crystal, symmetry, case, theory, remark, result, experiment
Fe2CoNiB4, "Pm, #6", "(010) biaxial strain, ε = +3%", GGA-PBEsol, -, theoretical VBM–CBM gap 0.00 eV, -
Sn2S3Se, "Cm, #8", at 6 GPa, DFT-LDA, doubtful, directionally averaged hole effective mass (harmonic mean) 0.681 m₀, -
MgGeN2, R3m, -, PBEsol+D3(BJ), -, C44 48.26 GPa, -
Fe2PtPd, "P4/mmm, #123", non-spin-polarized, GGA-PBEsol, -, average volume per atom 12.4 A^3/atom, -
ZrP2S6, "Fdd2, #43", -, PET-MAD-S 1.6 (machine-learned potential), -, average volume per atom 28.0 A^3/atom, -
RuNi, "C2/m, #12", at the lattice parameters of RuRh, GGA-PBEsol, -, average nearest-neighbor distance 2.607 Å; mean distance d_avg of the 12 nearest atoms from the Ni site 2.669 Å, -
Pb3SiGe4, "P3m1, #156", uniaxial strain ε = -0.75% along [1-100], GGA-PBEsol, -, mean transverse strain ε_trans 0.193 %, -
AuSe2NbO7, "Cmcm, #63", -, MACE-MPA-0+D3(BJ) (machine-learned potential), -, average volume per atom 14.3 A^3/atom, -
BaPbNb2O6, "P4mm, #99", "(001) biaxial strain, ε = -1%", GGA-PBEsol, -, theoretical VBM–CBM gap 0.00 eV, -
TiNb4VN6, Pmm2, -, BLYP, -, density of states within about 0.4 eV of the Fermi energy 0.548 states/eV per atom, -
tetrataenite (NiFe), -, uniaxial strain ε = -1.6% along [001], GGA-PBE, -, density of states within about 0.2 eV of the Fermi energy 0.640 states/eV per atom; mean carrier speed at the Fermi energy 4.666 10⁵ m/s; DOS spin polarization near E_F -48.62 %; maximum local spin moment 2.644 μ_B; E_strain 1.857 meV/atom; uniaxial stress (tension positive) -2.940 GPa, "unstrained Fe0.5Ni0.5 (alloy, Fm-3m): ordered moment = 2.54 μB (single crystal, for Fe, 300 K, disordered, neutron scattering)"
moly disulfide, -, "two-dimensional (2D) nanosheet, under an in-plane biaxial strain of +2.4%", r²SCAN, -, E_strain 16.84 meV/atom; mean in-plane 2D stress (positive = tensile) 3.861 N/m, -
NaLiCl2, "P4/mmm, #123", "(001) biaxial strain, ε_∥ = -4.5%, ε_⊥ = 0", GW (G0W0 from PBE), -, theoretical direct band gap 8.611 eV, -
GeC5, "P3m1, #156", -, PET-OMat-S (machine-learned potential), -, average volume per atom 7.7 A^3/atom, -
vanadium(IV) oxide, "Fm-3m, #225", -, GGA-PBE, -, average volume per atom 9.0 A^3/atom, VO2 (P21/c): volume = 9.84 Å³/atom (diffraction)
HfNbO4, "P21212, #18", -, r²SCAN, -, average volume per atom 12.0 A^3/atom, -
cubic lead(II) zirconate, -, -, GGA-PBE, -, bulk elastic modulus 157 GPa, "PbZrO3 (orthorhombic perovskite, Pbam): bulk modulus = 154 GPa"
Mg2CdCo3O6, "R3, #146", -, HSE, not the ground state, maximum local spin moment 2.495 μ_B, -
MgIn2HfO6, "P-3m1, #164", uniaxial strain ε = +0.75% along [11-20], r²SCAN, without LO-TO splitting, maximum zone-center phonon frequency (no LO-TO splitting) 686 cm⁻¹, -
Hg6SSe5, "P3m1, #156", -, GGA-PBEsol, -, ρ 7.931 g/cm3; average nearest-neighbor distance 2.632 Å; lattice constant a 4.314 Å; c 21.18 Å; mean distance d_avg of the 4 nearest atoms from the Hg site 2.644 Å, -
Ta2S5, "Cmmm, #65", -, r²SCAN, -, lattice constant a 4.883 Å; unit cell dimension b 14.89 Å; c 4.740 Å; ρ 5.033 g/cm3; average nearest-neighbor distance 2.381 Å; shortest S–neighbor distance in the first coordination shell 2.342 Å, -
KNaH2Te2, Pm, +2.4% uniaxial strain along [010], HSE06@PBE, -, theoretical VBM–CBM gap 2.87 eV, -
InAlNSb, "Pm, #6", "(001) biaxial strain, ε = +1.6%", PBE+D3(BJ), -, theoretical VBM–CBM gap 0.00 eV, -
Pt3Ge, "C2/m, #12", at 12 GPa, GGA-PBEsol, -, lattice constant a 7.673 Å; unit cell dimension b 7.670 Å; c 5.416 Å; ρ 19.04 g/cm3; average nearest-neighbor distance 2.475 Å; shortest Ge–neighbor distance in the first coordination shell 2.427 Å, -
In3ScO6, "R3, #146", at the lattice parameters of In3GaO6, GGA-PBE, -, average nearest-neighbor distance 2.093 Å; mean distance d_avg of the 6 nearest atoms from the Sc site 2.118 Å, -
RuCu3, "Fm-3m, #225", -, GGA-PBE, -, E_form 0.32 eV/atom, -
GeCN2O, "P21, #4", -, HSE06@PBE, -, theoretical VBM–CBM gap 5.41 eV, -
TaWSi4, "Cmmm, #65", uniaxial strain ε = -2.25% along [001], PET-MAD-S 1.6 (machine-learned potential), -, frequency of the lowest Γ-point optical mode (negative values denote imaginary frequencies) 165.9 cm⁻¹, -
MnCo3, Pm-3m, -, GGA-PBEsol, -, bulk elastic modulus 188 GPa, -
BaAu2PbO4, "C2/m, #12", "(001) biaxial strain, ε = -0.75%", MACE-MPA-0 (machine-learned potential), -, "E_strain 0.425 meV/atom; average in-plane normal stress (+ tensile, − compressive) -0.458 GPa", -
YAl2BN4, "P3m1, #156", -, MACE-MPA-0 (machine-learned potential), -, average volume per atom 11.5 A^3/atom, -
ScInN2, "P3m1, #156", -, GGA-PBE, -, lattice constant a 3.277 Å; c 15.85 Å; ρ 6.347 g/cm3; average nearest-neighbor distance 2.291 Å, -